According to HSE06, Ni₂VTe₆ (C2/m) has a calculated VBM–CBM gap of 0.00 eV.
According to HSE06, As₃N₅ (C2/c) (at p = 20 GPa) has a calculated VBM–CBM gap of 3.02 eV.
According to r2SCAN, monoclinic zinc molybdate has a calculated VBM–CBM gap of 2.50 eV. In the lab, ZnMoO4 (P2/c) shows a band gap of 3.17 eV (powder, diffuse reflectance).
According to HSE06+D3(BJ), Al₂MgSe₄ (R3̄m) has a calculated VBM–CBM gap of 2.14 eV.
According to HSE06, Ni₁₅CoFe₄ (P4/mmm) (at p = 12 GPa) has a calculated VBM–CBM gap of 0.00 eV.
According to HSE06, SnIn₃Cu₈ (R3m) has a calculated VBM–CBM gap of 0.00 eV.
At the r²SCAN+D3(BJ) level, C₂₀H₁₄S₂ (P2₁/c) (at p = 3 GPa) shows a calculated VBM–CBM gap of 0.85 eV.
According to rev-vdW-DF2, InB₇P₆As₂ (P3m1) (+1.6% biaxial (0001) strain at constant perpendicular cell length) has a calculated VBM–CBM gap of 0.00 eV.
At the r²SCAN50 level, ordered LiVSe₀.₅Te₁.₅ (P3m1) (at p = 4 GPa) shows a calculated VBM–CBM gap of 2.67 eV.
According to r²SCAN+rVV10, IrCoTa (Cmcm) (in the unit cell of TaCoNi) has a calculated VBM–CBM gap of 0.00 eV.
According to HSE06@PBE, Sn₅MgO₆ (P4mm) (-2% equibiaxial strain in (001)) has a calculated VBM–CBM gap of 0.56 eV.
According to vdW-DF2, ordered Cd₀.₅Mg₀.₅Se (Pmmn) (remark: doubtful: the gap is so narrow that the bands may be crossed or inverted) has a calculated VBM–CBM gap of 0.02 eV.
According to r2SCAN, SnGa₄Sb₂Te (Fmm2) (remark: doubtful: the gap is so narrow that the bands may be crossed or inverted) has a calculated VBM–CBM gap of 0.05 eV.
According to HISS, CsKReBr6 (F-43m) (remark: not the ground state) has a calculated VBM–CBM gap of 3.42 eV.
According to HSE06, AlKSe₂ (I4/mcm) (-1.2% equibiaxial strain in (001)) has a calculated VBM–CBM gap of 3.95 eV.
According to LDA, C10H8Br2Fe (P21) (at 4 GPa) has a calculated VBM–CBM gap of 2.66 eV.